Computed values

Q: What does PET-OMat-S (machine-learned potential) give for Mg3Zn3S2Te3Se [Cm] (+1% uniaxial strain along [010])?
A: The cell volume per atom is 27 Å^3/atom.

Task: estimate the MS0 result for Ga5P4Bi [R3m].
Answer: cell volume per atom 22 Å^3/atom

Task: estimate the DFT-r2SCAN result for Mg4Se3Te [Cm].
Answer: cell volume per atom 28 Å^3/atom

Task: estimate the DFT-PBEsol result for SrSiO3 [Pm-3m].
Answer: cell volume per atom 10 Å^3/atom
In the lab, SrSiO3 (C2/c) shows a volume of 14.87 Å³/atom (293 K, diffraction).

Q: What does DFT (LDA) give for Sn3Ge5 [P-43m]?
A: The cell volume per atom is 26 Å^3/atom.

Q: What does DFT-r2SCAN give for CaZn2GaSi [I4mm]?
A: The cell volume per atom is 18 Å^3/atom.

Task: estimate the DFT-r2SCAN result for chromium diboride (CrB2) [P63/mmc].
Answer: cell volume per atom 8 Å^3/atom
In the lab, CrB2 (P6/mmm) shows a volume of 7.82 Å³/atom (diffraction).

Task: estimate the DFT-HSE06 result for Mg4PtCuGe2 [P-6m2].
Answer: cell volume per atom 18 Å^3/atom

Q: What does DFT-PBEsol give for RuAl3 [P4/nmm]?
A: The cell volume per atom is 14 Å^3/atom.

Task: estimate the r2SCAN+D4 result for cubic aluminum nitride [F-43m].
Answer: cell volume per atom 10 Å^3/atom
In the lab, AlN (P63mc) shows a volume of 10.43 Å³/atom (diffraction).

Task: estimate the r2SCAN+rVV10 result for Zr2NiGe [P21/m].
Answer: cell volume per atom 18 Å^3/atom

Q: What does DFT-PBEsol give for SrCoF6 [R-3m] (+1.5% uniaxial strain along [1-100]) (remark: doubtful)?
A: The cell volume per atom is 12 Å^3/atom.

Q: What does DFT-r2SCAN give for Ge3SeTe2 [P3m1]?
A: The cell volume per atom is 26 Å^3/atom.

Q: What does DFT-PBEsol give for TiHgSe2 [R3m]?
A: The cell volume per atom is 23 Å^3/atom.

Q: What does SevenNet-l3i5 (machine-learned potential) give for InAl2N2P [Cm]?
A: The cell volume per atom is 15 Å^3/atom.

Task: estimate the DFT-PBEsol result for CuAl2-type Zr2Ni.
Answer: cell volume per atom 18 Å^3/atom
Measurements on it find a volume of 18.32 Å³/atom (diffraction).